Simulation summary

At the DFT (PBEsol) level, a neutral As vacancy (site 1 of 4) in Ga6AlP3As4 (Cm) (42-atom cell) (remark: doubtful) shows a net spin moment of the cell of 0.275 μB and a largest spin moment on one atom of 0.035 μB.
At the r2SCAN+D3(BJ)-ATM level, P substituting for Te in GeBiTe3 (P-31m) (1 in 18) shows a substitution energy of 1.2 eV.
According to HSE06 hybrid DFT, the (0001) surface of NpBr3 (P63/m) (6.5 Å film) has a largest spin moment on one atom of 3.855 μB.
At the DFT (PBEsol) level, Ir₅Rh₄Co (#123) shows a density of states within about 0.2 eV of the Fermi level of 1.130 states/eV per atom, a spin polarisation near the Fermi level of -4.18 %, a shear modulus (Hill average) of 206.2 GPa, a Young's modulus (Hill average) of 513.1 GPa, an elastic constant C11 of 634.7 GPa and an elastic constant C12 of 144.3 GPa.
According to HSE06 hybrid DFT, KLaYMnO₅ (#44) (remark: doubtful: the cell and its end members may not have kept one structure) has an energy of mixing from KY2MnO5 and KLa2MnO5 in the Immm structure of 12.28 meV/atom.
At the r2SCAN meta-GGA level, Pt₄Au₅ (#139) shows a density of states within about 0.4 eV of the Fermi level of 0.732 states/eV per atom.
According to rVV10, V₂IrRh₅ (#38) has a density of states within about 0.4 eV of the Fermi level of 0.717 states/eV per atom.
At the OFR2 level, Ir₄InSe₈ (#119) shows a density of states within about 0.4 eV of the Fermi level of 0.517 states/eV per atom.
According to DFT (PBEsol), Sn2Ge2STe3 (Cm) has an onset of strong absorption (10 per μm) of 0.760 eV, a reflectance at 589 nm of 73.61 %, a refractive index at 589 nm of 3.824, an extinction coefficient at 589 nm of 5.889, a refractive index at 193 nm of 1.044 and an extinction coefficient at 193 nm of 1.952.
At the AM05 level, La₃NbO₇ (#63) shows a calculated widest gap near the Fermi level of 2.897 eV and a calculated gap between filled and empty levels of 2.897 eV. As measured, La3NbO7 (phase not stated) has a band gap of 3.9 eV (powder).
At the v2-sregTM level, a CuSiAsS(11-20) slab (#160) (thickness t = 5.6 Å) shows a work function of 5.3 eV.
According to RPA@r2SCAN, Nb₃S (#223) has an energy of formation of -0.2 eV per atom.
According to r2SCAN meta-GGA, La2CoAg (P21/m) has a lattice constant a of 5.844 Å, a lattice constant b of 4.582 Å, a lattice constant c of 8.083 Å, a density of 7.259 g/cm³, a mean distance to the nearest neighbour of 2.705 Å and a β of the conventional cell of 110.0 °.
According to DFT (PBEsol), a substitutional bismuth impurity at the tantalum site (Bi_Ta) in TaPd (#129) (substituted fraction x = 1/16) has a substitution energy of 1.2 eV.
At the r2SCAN meta-GGA level, a Ba₂CuGe₂O₇(100) slab (#113) (thickness t = 4.2 Å) shows a calculated band gap of 1.4 eV.
At the TPSS level, Pt4PdCu7 (P-3m1) shows an energy of formation of -0.1 eV per atom.
According to DFT (PBEsol), a substitutional tellurium impurity at the copper site (Te_Cu) in triclinic CuWO₄ (substituted fraction x = 1/4) (remark: not the ground state) has a density of states within about 0.4 eV of the Fermi level of 0.293 states/eV per atom, a spin polarisation near the Fermi level of -51.51 %, a net spin moment of the cell of 1 μB and a largest spin moment on one atom of 0.311 μB.
At the optB86b-vdW level, a (100) film of MoFePtNi (about 7 Å thick) shows a work function of 4.9 eV.
At the r2SCAN+SOC level, a HfTiN₂(11-20) slab (#166) (thickness t = 6.2 Å) (remark: doubtful: it includes the strain energy of another functional's geometry) shows a surface energy of 3.0 J/m².
According to r2SCAN meta-GGA, Mo substituting for Ta in Sr2ScTaO6 (C2/m) (1 in 4) has a substitution energy of 4.1 eV.
At the r2SCAN meta-GGA level, ScAlN₂ (#6) shows a lattice constant a of 5.812 Å, a lattice constant b of 3.321 Å and a lattice constant c of 10.15 Å.
According to r2SCAN meta-GGA, BaBiO₃ (#2) has a volume of 17 Å³ per atom. In the lab, BaBiO3 (C2/m) shows a volume of 16.42 Å³/atom (diffraction).
According to r2SCAN+SOC, a substitutional silicon impurity at the carbon site (Si_C) (site 4 of 4) in Ta₂TiC₃ (#164) (substituted fraction x = 1/24) has a density of states within about 0.4 eV of the Fermi level of 0.288 states/eV per atom.
At the r2SCAN meta-GGA level, a CsRbPtC₂(11-20) slab (#156) (thickness t = 8.2 Å) shows a calculated band gap of 0.8 eV.